Computed values

We ran SCAN on CsLiZnSe₂ (space group I4̄m2, tetragonal) and found that its calculated band gap E_g is 2.43 eV.
When ScGaAl2N4 (space group Cmmm) (+2% biaxial strain in the (100) plane) is calculated with r2SCAN (remark: without LO-TO splitting), the highest optical phonon frequency at Γ is 733 1/cm.
When HfZrCoNi (space group Amm2, orthorhombic) ((001) plane strained biaxially by +1%) is calculated with PET-OMat-S (machine-learned potential), the lowest zone-center optical phonon frequency (negative if imaginary) is 110.7 1/cm.
We ran PBEsol on Zn₂TeSe (space group Cm, monoclinic) ((001) plane strained biaxially by +1.6%) and found that its strain-induced change in total energy is 1.580 meV atom⁻¹ and its average in-plane stress (tensile positive) is 0.526 GPa.
We ran HSE06 on SrTiSb (space group I4/mmm, tetragonal) (constrained to the SrScSb lattice) and found that its calculated band gap E_g is 0.00 eV.
We ran PBEsol on sodium tetrachloroindate (NaInCl₄) (space group I4̄, tetragonal) and found that its electron effective mass m* is 0.72 m_0.
We ran PET-OMAD-S+D3(BJ) (machine-learned potential) on Y₂S₂Se (space group R3̄m, rhombohedral) and found that its volume per atom is 24.2 A^3/atom.
When unstrained TaSe2 (P63/mmc) is measured, the volume is 21.58 Å³/atom (diffraction). When tantalum(IV) selenide (TaSe₂) (space group R3̄m, rhombohedral) ((0001) plane strained biaxially by +1%) is calculated with rVV10, the volume per atom is 23.5 A^3/atom.